DFT results

According to PET-OMat-S (machine-learned potential), NbTi3O8 (C2/m) (+1.5% biaxial strain in the (001) plane) has a cell volume per atom of 11 Å³/atom.
At the GGA-PBEsol level, WSi2C3 (P3m1, trigonal) shows a volumetric mass density of 6.888 g cm⁻³, a mean nearest-neighbour distance of 1.917 angstrom, a unit-cell parameter a of 3.089 angstrom, a lattice parameter c of 16.10 angstrom and an average distance from the W site to its 4 nearest neighbors of 2.035 angstrom.
According to rVV10, PtMo3Te8 (Pmm2) (remark: without LO-TO splitting) has a highest phonon wavenumber at q = 0 (without LO–TO splitting) of 264 cm⁻¹.
At the GGA-PBEsol level, SrCaZr2O6 (I-42m, tetragonal) (+2% uniaxial strain along [001]) shows a total energy per atom referenced to zero strain of 4.973 meV/atom and a uniaxial stress σ (positive in tension) of 5.969 GPa.
According to HSE06, YIn2GaO6 (R3, rhombohedral) (+2% uniaxial strain along [1-100]) has a calculated bandgap energy of 3.4 eV.
According to LDA, MoSiC2 (P-4m2) (remark: without LO-TO splitting) has a highest phonon wavenumber at q = 0 (without LO–TO splitting) of 736 cm⁻¹.
At the LDA level, Cd2SSe (P-4m2, tetragonal) (P-4m2 order with 33% unlike pairs) shows a cell volume per atom of 26 Å³/atom.
At the SevenNet-0 (machine-learned potential) level, Ti2WCu3 (P3m1) (at 15 GPa) shows a cell volume per atom of 13 Å³/atom.
According to PET-OMat-S (machine-learned potential), Hf4Ti2SiGeO16 (P-4m2) has a minimum optical phonon frequency ω_min at the Γ point (imaginary modes negative) of 71.03 cm⁻¹.
According to GGA-PBE, Na3As (trisodium arsenide) (Fm-3m, cubic) (remark: doubtful: the gap is so narrow that the bands may be crossed or inverted) has a calculated bandgap energy of 0.1 eV.
According to SCC-DFTB (tight binding), 2H-elemental silicon has a cell volume per atom of 20 Å³/atom. Experimentally, Si (Fd-3m) has a volume of 20.02 Å³/atom (298 K, diffraction).
According to MACE-MPA-0 (machine-learned potential), B2 WMo (Pm-3m) (at 6 GPa) has a cell volume per atom of 16 Å³/atom.